DFT results

r2SCAN gives CuVZr (No. 38) a mean atomic volume of 16.1 Å³/atom.
r2SCAN predicts that ScYGeSe (No. 160) has a mean atomic volume of 23.0 Å³/atom.
r2SCAN predicts that MnNiTe (No. 216) has a mean atomic volume of 17.9 Å³/atom.
r²SCAN+U gives AgFeO2 (C2/c) a mean atomic volume of 12.3 Å³/atom. In the lab, AgFeO2 (R-3m) shows a volume of 12.39 Å³/atom (diffraction).
r2SCAN gives Au$_2$Cu$_5$Rh (No. 139) a mean atomic volume of 13.3 Å³/atom.
r²SCAN+U gives NiHgCuF$_6$ (No. 102) a mean atomic volume of 12.8 Å³/atom.
r2SCAN gives La2Pd5Si3 (Cmc21) a mean atomic volume of 19.1 Å³/atom.
r2SCAN predicts that HgCa$_2$Te$_4$O$_{10}$Cl$_2$ (No. 2) has a mean atomic volume of 18.0 Å³/atom.
r2SCAN gives Sc4NiCu2Ag (R-3m) a mean atomic volume of 17.3 Å³/atom.
r2SCAN predicts that TiFeSb (F-43m) has a mean atomic volume of 18.0 Å³/atom.
r2SCAN gives Al$_2$Au$_2$MgBa (No. 164) a mean atomic volume of 23.2 Å³/atom.
r²SCAN+U+rVV10 gives NpCuKCl$_6$ (No. 163) a mean atomic volume of 28.6 Å³/atom.